r²SCAN run on Eu2Au4GaGe3 (P-4m2) finished: E_f = -0.59 eV/atom
r2SCAN+D3(BJ) run on Mo2SSe3 (Pmm2) finished: theoretical E_gap = 0.84 eV
SevenNet-l3i5 (machine-learned potential) run on SmIn2O4Cl (P4/mmm) (remark: without LO-TO splitting) finished: top zone-centre optical mode = 537 cm-1
r²SCAN run on Hf6P2As (P-62m) finished: volumetric mass density = 12.21 g/cm3, avg. NN distance rNN = 2.713 angstrom, a = 7.120 angstrom, c lattice constant = 3.742 angstrom, mean distance between the phosphorus site and the 9 closest atoms = 2.790 angstrom
N12 run on Ti2RuNi2Pt5 (P4/mmm) (remark: doubtful: it includes the strain energy of another functional's geometry) finished: E_f = -0.39 eV/atom
PBEsol run on Rb3TaSeTe3 (R3m) finished: atomic volume = 40.0 Å^3/atom
HSE06+D3(BJ) run on selenium (C2/c), at 2 GPa finished: theoretical lowest direct bandgap = 1.105 eV [observed: Se (P3221) at ambient pressure: smallest direct gap 1.95 eV (at an unstated temperature)]
HSE06+D3(BJ) run on C10H8Br2Fe (P21), at 2 GPa (remark: without LO-TO splitting) finished: top zone-centre optical mode = 3304 cm-1 [observed: C10H8Br2Fe (P21) at ambient pressure: highest zone-centre phonon 3110 cm⁻¹ (powder, 295 K, FTIR in KBr pellet)]